Calculated properties

[PBEsol] Ge₅Si [Imm2, No. 44], (001) in-plane biaxial strain of +0.75%: E_strained − E_unstrained = 1.036 meV atom⁻¹, average in-plane stress (σxx + σyy)/2 (tensile > 0) = 0.982 GPa
[PBEsol] GeSi₂O₆ [C222, No. 21], +0.8% uniaxial deformation along [001]: E_strained − E_unstrained = 0.217 meV atom⁻¹, σ_uniaxial (tensile > 0) = 0.599 GPa
[PBE] Na₆GeS [P-6m2, No. 187], at 2 GPa: cell volume per atom = 23.8 Å3/atom
[AM05] HfZr₂CN₂ [P3m1, No. 156]: average DOS within approximately ±0.2 eV of the Fermi level = 0.288 states/eV per atom
[PBE] Ba₃SrNb₂O₉ [P-3m1, No. 164], +6.75% shear deformation between [1-100] and [11-20]: E_strained − E_unstrained = 13.46 meV atom⁻¹, τ_shear = 3.943 GPa
[rSCAN] simple cubic bismuth: cell volume per atom = 34.8 Å3/atom; vs experiment: Bi (R-3m): volume 35.39 Å³/atom (diffraction)
[PBE] ordered K₀.₅Li₀.₅TaO₃ [R3, No. 146]: cell volume per atom = 12.7 Å3/atom
[EAM (force field)] TaCuAl₁₀ [R-3, No. 148]: cell volume per atom = 16.4 Å3/atom
[r²SCAN+SOC] delta-tungsten mononitride [P-6m2, No. 187]: formation energy from the elements = -0.13 eV atom⁻¹; vs experiment: formation enthalpy -24.5 kJ/mol (δ, WC-type, 298 K)
[HSE06@PBE] In₃Se₂S, two-dimensional (2D) nanosheet, both in-plane lattice constants changed by +1% (remark: doubtful): conduction band minimum below the vacuum level = 4.39 eV
[PBEsol] SnWS5 [C2], +3% shear strain between [010] and [100] (remark: doubtful: the cells may differ in a second way, such as a distortion that only some of them made, so their differences needn't come from the stated change): calculated direct gap Eg,dir = 0.602 eV
[PBE] Cu6GaSn [Pmm2] (remark: doubtful: the k-mesh, or the interpolation on it, may be too coarse): average DOS within approximately ±0.2 eV of the Fermi level = 0.280 states/eV per atom
[PBE0@PBE] wurtzite ZnS [P63mc]: calculated energy band gap = 4.20 eV; vs experiment: band gap 3.91 eV (2H, 2 K, gap at Gamma)
[LDA] In₄NAs₃ [R3m, No. 160], (10-10) in-plane biaxial strain of -1.2%: lattice parameter c = 39.83 angstrom, ρ_calc = 6.101 g/cm^3, average nearest-neighbor distance = 2.419 angstrom, shortest center-to-vertex distance in the N coordination polyhedron = 2.131 angstrom, maximum distance from N to its first-shell neighbors = 2.442 angstrom, εzz (z normal to the (10-10) plane) = 1.273 %
[PBEsol] Nb₂CN [P3m1, No. 156]: cell volume per atom = 13.3 Å3/atom
[PBE] NaMnAsO4 [Pnma], +2.4% shear strain between [010] and [100] (remark: not the ground state): max. atomic spin moment ms = 4.098 Bohr magnetons, E_strained − E_unstrained = 0.606 meV atom⁻¹, τ_shear = 0.605 GPa
[PBE+D3(BJ)] In₂SbI [P6₃mc, No. 186], (0001) in-plane biaxial strain of +1%: a = 4.639 angstrom, lattice parameter c = 17.44 angstrom, ρ_calc = 4.888 g/cm^3, average nearest-neighbor distance = 2.941 angstrom, shortest center-to-vertex distance in the I coordination polyhedron = 3.152 angstrom, maximum distance from I to its first-shell neighbors = 3.152 angstrom
[PBEsol] NaH₂Sb₃O₉ [P-1, No. 2] (remark: doubtful): directional harmonic mean hole mass ⟨1/mh*⟩⁻¹ = 8.059 m₀
[PBE] B20 cobalt monosilicide, (001) in-plane biaxial strain of -0.5%: cell volume per atom = 10.8 Å3/atom
[rev-vdW-DF2] ordered MoS₀.₅SeTe₀.₅ [Pm, No. 6] (remark: doubtful): electron band mass = 0.63 m₀
[PBEsol] ordered In₀.₅Ga₂.₅NAs₂ [Pm, No. 6]: formation energy from the elements = -0.14 eV atom⁻¹
[PET-OMAD-S (machine-learned potential)] CsAsCl₄ [Cmmm, No. 65]: minimum optical phonon frequency ω_min at the Γ point (imaginary modes negative) = -144.7 cm^-1
[PET-MAD-S 1.6 (machine-learned potential)] TiPdSi₂ [Pmn2₁, No. 31], -0.5% uniaxial deformation along [001]: cell volume per atom = 14.2 Å3/atom
[r2SCAN] CoPdSi₄ [R-3m, No. 166], -2% uniaxial deformation along [0001]: cell volume per atom = 14.0 Å3/atom
[r2SCAN] ScSiGeNbO₈ [I-4m2, No. 119]: cell volume per atom = 10.8 Å3/atom
[r2SCAN] Ti₂TaRh₆Pt₃ [Pmm2, No. 25]: average DOS within approximately ±0.4 eV of the Fermi level = 0.569 states/eV per atom
[r2SCAN] lithium fluoride: a = 3.979 angstrom, ρ_calc = 2.735 g/cm^3, average nearest-neighbor distance = 1.989 angstrom, shortest center-to-vertex distance in the Li coordination polyhedron = 1.989 angstrom, maximum distance from Li to its first-shell neighbors = 1.989 angstrom; vs experiment: a = 4.027 Å (NaCl structure, 299 K), density 2.635 g/cm³ (298 K)
[LDA] AgInSn₂ [P-6m2, No. 187], -3% strain along the [11-20] axis, no transverse cell relaxation (remark: doubtful): average DOS within approximately ±0.2 eV of the Fermi level = 0.408 states/eV per atom, E_strained − E_unstrained = 5.046 meV atom⁻¹
[HSE06] cinnabar mercury telluride, (0001) in-plane biaxial strain of +1%: calculated energy band gap = 1.26 eV; vs experiment: unstrained HgTe (F-43m): band gap 0 eV (a semimetal, at an unstated temperature)
[PBE] BaSbCl [Cc, No. 9], +0.5% uniaxial deformation along [010]: maximum distance from Ba to its first-shell neighbors = 3.799 angstrom, mean ε_trans = -0.173 %
[PBEsol] In₂Ga₄P₅As [Cm, No. 8], -3.6% strain along the [100] axis, no transverse cell relaxation: directional harmonic mean hole mass ⟨1/mh*⟩⁻¹ = 0.235 m₀, E_strained − E_unstrained = 13.10 meV atom⁻¹, σ_uniaxial (tensile > 0) = -5.181 GPa
[r²SCAN+D3(BJ)] silver nitrite [Imm2, No. 44] (remark: without LO-TO splitting): top zone-centre optical mode = 1322 cm^-1